Computed values

| Formula | Space group | Case | Functional | Remark | Result | experimental value |
|---|---|---|---|---|---|---|
| tetragonal CHN | - | - | HSE06+D3 | doubtful: two programs disagree under rVV10 | cell parameter a 4.425 angstrom | a = 4.63, c = 4.34 Å (phase I (tetragonal, high-temperature), diffraction) |
| BiSCl | P3m1 | - | r2SCAN+D3(BJ) | - | cell parameter a 4.019 angstrom; c lattice constant 6.037 angstrom; ρ 5.437 g/cm³; mean nearest-neighbour (NN) spacing 2.784 angstrom; average distance from Cl to its 3 nearest neighbors 2.919 angstrom | BiSCl (Pnma): density 6.04 g/cm³ (298 K, X-ray) |
| MgGa2GeN4 | #121 | -0.5% uniaxial strain along [001] | HSE06 | - | cell parameter a 4.580 angstrom; c lattice constant 8.765 angstrom; ρ 5.281 g/cm³; mean nearest-neighbour (NN) spacing 1.909 angstrom; minimum distance from Mg to its nearest neighbors 2.060 angstrom; longest Mg–neighbour distance in the first coordination sphere 2.060 angstrom | - |
| Ca2InSbO6 | #12 | - | HSE06 | - | cell parameter a 9.682 angstrom; lattice parameter b 5.650 angstrom; c lattice constant 5.607 angstrom; ρ 5.437 g/cm³; mean nearest-neighbour (NN) spacing 2.059 angstrom; β angle of the conventional unit cell 124.7 deg | - |
| Sr2PdAl | #160 | - | r2SCAN | - | cell parameter a 4.381 angstrom; c lattice constant 25.00 angstrom; ρ 3.700 g/cm³; mean nearest-neighbour (NN) spacing 2.934 angstrom | - |
| YbPdCu4 | #216 | - | r2SCAN | - | cell parameter a 6.989 angstrom; ρ 10.38 g/cm³; mean nearest-neighbour (NN) spacing 2.603 angstrom | a = 7.04 Å (polycrystal, X-ray powder diffraction) |
| ordered CsK0.5Rb0.5Te | #115 | - | r2SCAN | - | cell parameter a 6.157 angstrom; c lattice constant 8.705 angstrom; ρ 3.249 g/cm³; mean nearest-neighbour (NN) spacing 3.763 angstrom | - |
| AlBAs2 | #160 | +1% biaxial strain in the (0001) plane | PBEsol | - | cell parameter a 3.714 angstrom; c lattice constant 18.55 angstrom; ρ 4.219 g/cm³; mean nearest-neighbour (NN) spacing 2.187 angstrom; minimum distance from Al to its nearest neighbors 2.367 angstrom; longest Al–neighbour distance in the first coordination sphere 2.466 angstrom | - |